Cu3P (P-3c1): calculated and measured properties

### Lattice constant a
| source | value | notes |
|---|---|---|
| PBE | 6.996 Å | calculated |
| measured | 6.94 Å | D0_21 |
| measured | 6.954 Å | - |

### Lattice constant c
| source | value | notes |
|---|---|---|
| PBE | 7.208 Å | calculated |
| measured | 7.14 Å | D0_21 |
| measured | 7.17 Å | diffraction |